First-principles data

When zinc-blende CdS in F-43m is calculated with CHGNet 0.3.0 (machine-learned potential), the volume per atom is 26.2 Å³ per atom. Measurements on it find a volume of 24.81 Å³/atom (diffraction).
When Hf2Ta3Si4 in P21/c is calculated with DFT-PBEsol, the D(E) averaged from about 0.4 eV below to about 0.4 eV above E_F is 0.340 states/eV per atom.
We ran OFR2 on Mg2Zr2Pt3 in R-3m (remark: doubtful: it includes the strain energy of another functional's geometry) and found that its ΔH_f is -0.88 eV/atom.
We ran DFT-PBEsol on Ga7N2As3Sb2 in R3m (at 0.5 GPa) and found that its D(E) averaged from about 0.4 eV below to about 0.4 eV above E_F is 0.160 states/eV per atom.
When NaBaHfNbO6 in F-43m is calculated with DFT-PBEsol, the lattice constant a is 8.106 Å, the volumetric mass density is 6.581 g/cc and the nearest-neighbor distance averaged over all atoms is 2.170 Å.
We ran DFT-r2SCAN on Zr3GeO8 in I-42m (+3.6% shear strain between [001] and [110]) and found that its calculated minimum direct band gap is 4.747 eV.
When MnFeCoNi in Pmm2 (on the lattice of MnFePtNi) is calculated with DFT-PBEsol, the nearest-neighbor distance averaged over all atoms is 2.577 Å and the average distance from the Co site to its 12 nearest neighbors is 2.588 Å.
We ran rev-vdW-DF2 on CdGeTeO6 in P-31m (-1% biaxial strain in the (0001) plane) and found that its volume per atom is 12.6 Å³ per atom.
We ran DFT-PBEsol on NbTaCu2Al4 in C2 and found that its volume per atom is 14.9 Å³ per atom.
When magnesium cyanamide (MgCN2) in R-3m is calculated with DFT-PBEsol, the calculated energy gap is 3.64 eV.
We ran PBEsol+D3 on MgSnCl6 in P312 and found that its Voigt–Reuss–Hill shear modulus is 22.20 GPa, its Hill-averaged Young's modulus is 56.89 GPa, its c11 is 70.69 GPa, its c12 is 28.42 GPa and its c13 is 29.82 GPa.
When Ge6HfSe8 in R-3 is calculated with r²SCAN+rVV10, the ΔH_f is -0.41 eV/atom.